DFT results

Within WC, hexagonal BeNaAs (P-6m2, #187) is found to have a calculated minimum direct energy gap of 1.214 eV.
Within hybrid DFT (HSE06), tetragonal SnNiNa2Te4 (I-4, #82) is found to have a calculated band gap of 0.81 eV.
Within optPBE-vdW, LaGaSi (Pmmm) is found to have a formation energy from the elements of -0.69 eV atom⁻¹.
Within r²SCAN+rVV10, CaF2-type cobalt disilicide (+1% biaxial strain in the (110) plane) is found to have a mean atomic volume of 12.6 A^3/atom. As measured, unstrained CoSi2 (Fm-3m) has a volume of 12.87 Å³/atom (diffraction).
AgSnGaF6 (P312) was studied in mBEEF, where its electron effective mass m* equals 0.62 mₑ.
rhombohedral AlSc2In2N5 (R3m, #160) was studied in DFT (r2SCAN) (remark: without LO-TO splitting), where its highest-frequency Γ mode without LO–TO splitting equals 684 1/cm.
PdIn (P63/mmc) was studied in WC (remark: without LO-TO splitting), where its highest-frequency Γ mode without LO–TO splitting equals 187 1/cm.
Within DFT (LDA), orthorhombic indium vanadate (+1.6% uniaxial strain along [100], other dimensions held) is found to have a strain energy per atom of 2.199 meV per atom and an applied uniaxial stress (σ > 0 for tension) of 3.318 GPa.
tetragonal AlZnTi2 (I4/mmm, #139) was studied in mBEEF, where its formation energy from the elements equals -0.34 eV atom⁻¹.
wurtz-stannite CdAg2SiS4 was studied in hybrid DFT (HSE06), where its calculated band gap equals 2.21 eV. When it is measured, the band gap is 2.56 eV (powder, diffuse reflectance).
Within DFT (r2SCAN), triclinic Mg2Si2P2SbAs (P1, #1) is found to have a calculated density of 3.207 g cm⁻³, an average nearest-neighbor distance of 2.378 Å, an a-axis lattice constant of 5.907 Å, a lattice constant b of 5.982 Å, a lattice parameter c of 6.689 Å and an average nearest-neighbor distance around As (CN = 4) of 2.512 Å.
hexagonal Al9Cu2Sr (P6/mmm, #191) was studied in MACE-MPA-0 (machine-learned potential), where its lowest ω_opt(Γ) (< 0 if imaginary) equals -43.74 1/cm.
hexagonal MoZrC2 (P63/mmc, #194) was studied in HSE12+SOC, where its electronic density of states near the Fermi level (within about 0.2 eV) equals 0.021 states/eV per atom.
Within HSE03, L12 GaFe3 (Pm-3m, #221) (-1% biaxial strain in the (001) plane) is found to have a lowest ω_opt(Γ) (< 0 if imaginary) of 179.2 1/cm.
In2Al2N3As (Cm) was studied in DFT (r2SCAN), where its calculated density equals 5.348 g cm⁻³, its average nearest-neighbor distance equals 2.043 Å, its a-axis lattice constant equals 13.32 Å, its lattice constant b equals 3.377 Å, its lattice parameter c equals 6.184 Å and its lattice parameter β (conventional cell) equals 116.6 °.
Within DFT (r2SCAN), Cs4TlI4Cl (I4) (-0.8% uniaxial strain along [100]) is found to have a calculated band gap of 4.13 eV.
Within DFT-PBEsol, CaGaAlS4 (P4/nbm) (on the lattice of SrGaAlS4) (remark: without LO-TO splitting) is found to have a highest-frequency Γ mode without LO–TO splitting of 480 1/cm.
tetragonal SnSiO4 (I-4, #82) (-1.2% uniaxial strain along [100]) was studied in DFT-PBEsol, where its calculated minimum direct energy gap equals 3.547 eV.
Within DFT (r2SCAN), CaInF6 (Fm-3m) is found to have a formation energy from the elements of -2.80 eV atom⁻¹.
WMoGe4 (Cmmm) was studied in PBEsol+DMFT, where its calculated band gap equals 0.00 eV.
rock-salt AlP (Fm-3m) was studied in DFT-PBEsol, where its mean atomic volume equals 15.9 A^3/atom.
Within r²SCAN+rVV10, monoclinic tin selenide (P21/m, #11) is found to have a mean atomic volume of 26.8 A^3/atom. Experimentally, SnSe (Fm-3m) has a volume of 27.27 Å³/atom (diffraction).
trigonal HfSn2S2Se4 (P3m1, #156) was studied in HSE06+D3(BJ), where its mean atomic volume equals 23.5 A^3/atom.
Within DFT (r2SCAN), tetragonal Co2GaV (P4/mmm, #123) is found to have a calculated density of 8.419 g cm⁻³, an average nearest-neighbor distance of 2.481 Å, an a-axis lattice constant of 4.062 Å, a lattice parameter c of 2.852 Å and an average distance from the Co site to its 8 nearest neighbors of 2.481 Å.
Within DFT-PBEsol, Mg3IrAu2 (P4/mmm) is found to have a lowest ω_opt(Γ) (< 0 if imaginary) of 61.38 1/cm.
trigonal Al2Ga3BP6 (P3m1, #156) was studied in DFT-PBEsol, where its formation energy from the elements equals -0.33 eV atom⁻¹.
Within SCAN, hexagonal Au2ScMgSi2 (P-6m2, #187) (remark: doubtful: it includes the strain energy of another functional's geometry) is found to have a formation energy from the elements of -0.74 eV atom⁻¹.
rhombohedral FeTlB2O6 (R-3, #148) (on the lattice of InFeB2O6) was studied in DSH, where its calculated band gap equals 4.71 eV.
Within DFT-PBEsol, rhombohedral Al4CoRu2 (R-3m, #166) is found to have a single-crystal elastic constant C33 of 275.6 GPa, a single-crystal elastic constant C44 of 51.18 GPa, a VRH Poisson's ratio of 0.327, an aggregate compressional wave velocity VP of 6.389 km s⁻¹, a transverse sound velocity vt of the polycrystalline aggregate of 3.241 km s⁻¹ and a ΘD (elastic) of 448.3 K.
tetragonal SnAg2MgSe4 (P-42m, #111) (on the lattice of MgAg2SnS4) was studied in DFT (r2SCAN), where its calculated band gap equals 0.45 eV.
rhombohedral Sn2Ge3S2Se3 (R3m, #160) was studied in DFT (LDA) (remark: doubtful: it relaxed to a cell whose proportions differ from the given one's by over 8%), where its formation energy from the elements equals -0.36 eV atom⁻¹.
Within DFT-PBEsol, hexagonal CuSnP (P-62m, #189) (remark: without LO-TO splitting) is found to have a highest-frequency Γ mode without LO–TO splitting of 226 1/cm.